Computed values

r2SCAN gives hexagonal Mn₂Ge in P6₃/mmc, No. 194 (+4.5% shear, axes [0001] and [112̄0]) (remark: doubtful: two programs disagree under PBEsol) a softest optical mode frequency at q = 0 (negative if unstable) of 120.2 cm⁻¹.
PBEsol gives orthorhombic Au₃Cu₅ in Cmmm, No. 65 (+1.2% biaxial strain parallel to (001)) (remark: without LO-TO splitting) a maximum zone-center phonon frequency (no LO-TO splitting) of 209 cm⁻¹.
PBEsol gives Zr3B4 in Immm (remark: without LO-TO splitting) a maximum zone-center phonon frequency (no LO-TO splitting) of 709 cm⁻¹.
WC predicts that orthorhombic ordered Sc₀.₇₅Al₀.₂₅N in Pmmn, No. 59 has a calculated lowest direct bandgap of 0.237 eV.
HSE06 predicts that orthorhombic InS in Cmcm, No. 63 has a calculated energy gap of 0.00 eV. As measured, InS (orthorhombic, Pnnm) has a band gap of 2.07 eV (4.2 K).
evGW0@r2SCAN gives MgZn3Te4 in P-43m (+3% biaxial strain in the (110) plane) a calculated lowest direct bandgap of 2.274 eV. In the lab, unstrained MgZn3Te4 (alloy, F-43m) shows a band gap of 2.4 eV (UV-vis-NIR transmittance).
PET-MAD-S 1.6 (machine-learned potential) predicts that half-Heusler LiAlSn in F-43m has a softest optical mode frequency at q = 0 (negative if unstable) of 261.1 cm⁻¹.
r2SCAN gives Al2C in P63/mmc a softest optical mode frequency at q = 0 (negative if unstable) of 88.91 cm⁻¹.
rVV10 gives ReMo2Se2Te4 in P-6m2 a density of states within about 0.2 eV of the Fermi energy of 0.323 states/eV per atom.
GFN1-xTB (tight binding) gives trigonal W₂Mo₂S₇Se in P3m1, No. 156 (remark: doubtful: it relaxed to a cell whose proportions differ from the given one's by over 8%) a calculated lowest direct bandgap of 0.825 eV.
r2SCAN+rVV10 gives tetragonal Fr₂MnI₂Cl₄ in I4/mmm, No. 139 (+1% biaxial strain parallel to (001)) a calculated energy gap of 0.31 eV.
PET-MAD-S 1.6 (machine-learned potential) gives hexagonal TaCu₅ in P6̄2m, No. 189 a K_0 of 156 GPa.
MS-PBEl predicts that tetragonal ScPt₅Si in P4/mmm, No. 123 has a mean atomic volume of 15.5 Å^3/atom.
r2SCAN predicts that monoclinic BeZnCd₄Se₆ in Cm, No. 8 (cell parameters taken from BeZnCd₄S₆) has an average distance from each atom to its closest neighbor of 2.321 Å and a mean first-shell distance at the Se site of 2.406 Å.
r2SCAN+rVV10 predicts that monoclinic TlNbOBr₄ in C2, No. 5 (at 4 GPa) has a largest Nb–ligand distance in the first coordination shell of 1.784 Å and a change in cell volume of -11.61 %.
r2SCAN predicts that FeNbF6 in Fm-3m (+0.5% biaxial strain in the (001) plane) (remark: doubtful: the run may have ended in a false, metastable or unconverged electronic or spin state; without LO-TO splitting) has a maximum zone-center phonon frequency (no LO-TO splitting) of 570 cm⁻¹.
r2SCAN predicts that orthorhombic LaYPt₂ in Amm2, No. 38 ((001)-plane biaxial strain: +1.6%, cell clamped out of plane) has an average distance from each atom to its closest neighbor of 2.970 Å, a shortest Y–neighbor distance in the first coordination shell of 3.010 Å and a largest Y–ligand distance in the first coordination shell of 3.098 Å.
HSE06 gives AuAgSn in F-43m a calculated energy gap of 0.00 eV.
MACE-MPA-0 (machine-learned potential) predicts that tetragonal Cd₂GeS₄ in I4̄2m, No. 121 has an isotropic shear modulus μ (Hill approximation) of 12.12 GPa, a Young's modulus (Voigt–Reuss–Hill average) of 32.06 GPa, a C11 of 43.04 GPa, a C12 of 21.82 GPa, a C13 of 26.29 GPa and a C33 of 35.48 GPa.
LDA gives cubic V₆RhPd in Pm3̄, No. 200 a mean atomic volume of 12.9 Å^3/atom.
r2SCAN gives tetragonal La₂Zn₂PSbO₂ in P4mm, No. 99 (-1.5% axial strain in the [100] direction) a unit-cell edge length c of 9.352 Å, a calculated density of 6.276 g/cm3, an average distance from each atom to its closest neighbor of 2.456 Å, a shortest La–neighbor distance in the first coordination shell of 2.366 Å, a largest La–ligand distance in the first coordination shell of 2.398 Å and an average strain perpendicular to the loading direction of 0.387 %.
optB86b-vdW gives tetragonal Mg₃Cu₄Al in P4/mmm, No. 123 (cell parameters taken from Mg₃Rh₄Al) a calculated energy gap of 0.00 eV.
WC gives orthorhombic Zr₂Zn₃Ge in Pmm2, No. 25 a density of states within about 0.2 eV of the Fermi energy of 0.423 states/eV per atom.
PBEsol gives triclinic MgZnCdSe₂Te in P1, No. 1 a mean atomic volume of 27.4 Å^3/atom.
HSE06 predicts that monoclinic Pd₂Sn₂SeS₅ in Cm, No. 8 has a calculated energy gap of 1.89 eV.
MS1 gives orthorhombic Sc₄As₃Te in Cmmm, No. 65 a formation enthalpy of -1.41 eV per atom.
PET-OMat-S (machine-learned potential) gives Sm2ZnIn in P4/mmm (remark: without LO-TO splitting) a maximum zone-center phonon frequency (no LO-TO splitting) of 113 cm⁻¹.
rSCAN predicts that AuCuSb in F-43m has a formation enthalpy of 0.07 eV per atom.
SG4 gives Mg2SiGeP4 in I-4 a softest optical mode frequency at q = 0 (negative if unstable) of 102.1 cm⁻¹.
PBEsol predicts that BaPb3F8 in Pm-3m has a K_0 of 72 GPa.
LDA predicts that cubic TiCo₂Ge in Fm3̄m, No. 225 ((110)-plane biaxial strain: +2%, cell clamped out of plane) has a net magnetic moment μ of 0.41 μ_B/atom. Measurements on unstrained TiCo2Ge (Fm-3m) find a saturation moment per atom of 0.5 μB (low temperature compared to Tc, SQUID magnetometry).
r2SCAN+SOC gives orthorhombic SrYAuSe₃ in Cmcm, No. 63 a formation enthalpy of -1.69 eV per atom.